Simulation summary

At the LDA level, BaSrB2Se5 (#1) shows a computed minimum direct band gap of 2.010 eV. At the SCAN+rVV10 level, HfZrRu2P2 (#115) shows a volume per atom of 17.3 Å^3/atom. According to MACE-MPA-0 (machine-learned potential), BeCdGe2P4 (#82) has an arithmetic mean of the Voigt and Reuss shear moduli of 27.55 GPa, an isotropic Young's modulus in the Voigt–Reuss–Hill (VRH) scheme of 72.73 GPa, an elastic stiffness coefficient c11 of 90.84 GPa, an elastic stiffness coefficient c12 of 51.69 GPa, an elastic stiffness coefficient c13 of 56.71 GPa and an elastic stiffness coefficient c33 of 94.99 GPa. According to RPA@r²SCAN, NbCuAg (P63/mmc) has a ΔEf of 0.14 eV atom⁻¹. According to PBEsol, Zr2Ta2Cu (I4/mmm) has an electron-phonon resistivity at 300 K of 38.3 uOhm cm. According to PBEsol+D3, ordered AlP0.5Sb0.5 (#115) (biaxial ε∥ = -1%, (110) plane) has a computed minimum direct band gap of 0.516 eV. According to MACE-MPA-0 (machine-learned potential), Ba2GaO3Cl (P4/nmm) has an elastic stiffness coefficient c44 of 33.80 GPa, a VRH Poisson's ratio of 0.263, a polycrystalline longitudinal sound velocity of 4.486 km/s, a polycrystalline transverse sound velocity of 2.543 km/s and a Debye temperature (elastic) of 318.0 K. At the r2SCAN level, NaBr (#136) shows a mean electronic dielectric constant ε∞ of 2.179, an orientationally averaged refractive index in the long-wavelength limit of 1.476 and an optical anisotropy Δn (ne − no) of -0.001. Measurements on NaBr (B1, Fm-3m) find a refractive index of 1.6412 (at 589 nm). Measurements on NaBr (Fm-3m) find an electronic permittivity of 2.64 (low temperature). At the TPSS level, paramontroseite VO2 (+5.4% [001]/[100] shear strain) shows a mean density of states in a window of roughly ±0.4 eV centred on EF of 0.465 states/eV per atom, a spin polarization near the Fermi level of 97.23 % and a max. atomic spin moment ms of 1.047 Bohr magnetons. According to PBEsol, AgCu (#194) (lattice parameters set to SnCu values) has a computed E_gap of 0.00 eV. According to r2SCAN, Mg2HfZrCu4 (#123) has a ρab (phonon-limited, 300 K) of 16.35 uOhm cm, a ρph(300 K) along c of 16.06 uOhm cm, an electron-phonon coupling constant λ of 0.291 and a mean free path le of conduction electrons at 300 K of 9.002 nm. At the r2SCAN level, YPdAs (#216) (remark: doubtful) shows an effective mass of electrons of 0.09 m_0. According to PBEsol, CuAgZnGeS4 (#82) has an effective mass of electrons of 0.09 m_0. At the r2SCAN level, Pb4AsSbBr2 (#10) (remark: without LO-TO splitting) shows an ω_max(Γ) of 145 1/cm. According to r2SCAN, Ti2RuMoN2 (#44) has a ΔEf of -0.87 eV atom⁻¹. At the PBEsol level, ordered Mg0.5Hg0.5S (#166) shows a static εr of 8.6. At the r2SCAN level, ordered Sn0.25Si0.75 (#59) (uniaxial strain ε = -1.5% along [010]) shows a longest Sn bond length in the first coordination shell of 2.593 Å and a mean ε_trans of 0.322 %. According to LDA, NiAgO2 (#10) has a mean density of states in a window of roughly ±0.4 eV centred on EF of 0.478 states/eV per atom. According to PBEsol, TaNbVW (#216) has a Debye temperature (elastic) of 286.5 K. According to MACE-MPA-0 (machine-learned potential), Pb2SnZnTe4 (#6) (remark: without LO-TO splitting) has an ω_max(Γ) of 174 1/cm. At the WC level, NaLuAs2O6 (#146) shows a volume per atom of 13.1 Å^3/atom. At the r2SCAN level, InB3N4 (#8) shows a lowest Γ-point phonon frequency excluding acoustic modes (imaginary reported as negative) of 158.5 1/cm. At the r2SCAN level, ordered Mg0.125Cd0.875S (#156) shows a volume per atom of 25.0 Å^3/atom. According to PBEsol, ordered Cd0.25Zn0.75S (#160) has a computed minimum direct band gap of 1.491 eV. As measured, Cd0.25Zn0.75S (alloy, P63mc) has a band gap of 3.2 eV (film, optical absorption). At the PBEsol level, Ta2VN3 (#38) shows a Debye temperature (elastic) of 683.2 K. According to HSE06, SrPb5S6 (#12) (remark: without LO-TO splitting) has an ω_max(Γ) of 239 1/cm. At the PET-OMAD-S (machine-learned potential) level, InGa4N3As2 (#160) shows a compression modulus of 101 GPa. At the PBEsol+D3(BJ) level, MgBe5S2Te4 (#156) (uniaxial strain ε = +3% along [0001]) shows a strain energy of 7.387 meV per atom and an applied uniaxial stress (σ > 0 for tension) of 3.933 GPa. At the LDA level, Sr2Ge4Sb3As (#8) (remark: doubtful: the gap is so narrow that the bands may be crossed or inverted) shows a computed E_gap of 0.10 eV. At the PBEsol level, Ag5Si (#189) shows a volume per atom of 16.2 Å^3/atom. At the r2SCAN level, LaAg2GeSi (#107) (biaxial ε∥ = +2.4%, (001) plane) (remark: without LO-TO splitting) shows an ω_max(Γ) of 347 1/cm. At the r2SCAN level, In2AlGaS4 (#121) shows a mean density of states in a window of roughly ±0.2 eV centred on EF of 0.038 states/eV per atom.